optPBE-vdW gives CsKTeBr4I2 (space group I-4m2) a cell volume per atom of 39.8 A^3/atom.

PBEsol gives Cl6 Cs1 In1 K2 (space group No. 146) (under biaxial strain of +1% in the (0001) plane) a cell volume per atom of 34.0 A^3/atom.

r²SCAN predicts that As1 Cd2 Ge2 P3 (space group No. 5) has a cell volume per atom of 23.1 A^3/atom.

PET-OMAD-S (machine-learned potential) gives Au1 Cu2 Li1 (space group No. 123) a cell volume per atom of 12.8 A^3/atom.

PET-OMAD-S (machine-learned potential) gives Ag1 Al1 Cl6 Rb2 (space group No. 225) a cell volume per atom of 25.0 A^3/atom.

SOGGA gives C1 Ir1 V2 (space group No. 160) ([11-20] axis strained uniaxially by +1%) a cell volume per atom of 11.2 A^3/atom.

r²SCAN predicts that Ti2VC2Si (space group P3m1) has a cell volume per atom of 11.4 A^3/atom.

r²SCAN gives Al2WMo (space group P4mm) a cell volume per atom of 15.3 A^3/atom.

PET-OMAD-S (machine-learned potential) predicts that In1 Pd1 (space group No. 194) has a cell volume per atom of 19.9 A^3/atom.

LDA predicts that ordered AlAs0.25P0.75 (space group No. 156) has a cell volume per atom of 20.6 A^3/atom.

vdW-DF-cx predicts that As1 Pt1 Te1 (space group No. 31) has a cell volume per atom of 22.5 A^3/atom.

PBEsol predicts that Au1 Ga1 Se2 (space group No. 115) has a cell volume per atom of 24.3 A^3/atom.

HSE06 gives WMoPt4 (space group P4/mmm) a cell volume per atom of 15.1 A^3/atom.

PBEsol predicts that Zr2CN (space group R-3m) has a cell volume per atom of 12.3 A^3/atom.

SevenNet-l3i5 (machine-learned potential) predicts that As1 Nb1 P1 Ta1 (space group No. 7) has a cell volume per atom of 16.9 A^3/atom.

MACE-MPA-0 (machine-learned potential) gives Cu1 Ni2 Si1 (space group No. 123) a cell volume per atom of 11.1 A^3/atom.

AM05 predicts that Ag1 Au3 Cs4 (space group No. 25) has a cell volume per atom of 39.3 A^3/atom.

PBEsol predicts that Hf2 N1 (space group No. 136) has a cell volume per atom of 15.1 A^3/atom.

PBEsol predicts that Hf1 O6 Pb2 Zr1 (space group No. 1) (under 1.5 GPa pressure) has a cell volume per atom of 14.0 A^3/atom.

CHGNet 0.3.0 (machine-learned potential) predicts that B2 Ge1 Mg1 N4 (space group No. 121) (under 8 GPa pressure) has a cell volume per atom of 8.3 A^3/atom.

r²SCAN predicts that Al5 As1 P2 Sb2 (space group No. 160) has a cell volume per atom of 24.4 A^3/atom.

PBEsol predicts that α-quartz GeO2 (space group P3121) (-1.6% uniaxial strain along [1-100]) has a cell volume per atom of 13.5 A^3/atom. In the lab, unstrained GeO2 (P3121) shows a volume of 13.54 Å³/atom (298 K, diffraction).

N12 gives Al3 Cu4 Ti1 (space group No. 123) a cell volume per atom of 13.2 A^3/atom.

r²SCAN predicts that AgIn2AsS2 (space group I-4m2) (at 2 GPa) has a cell volume per atom of 25.1 A^3/atom.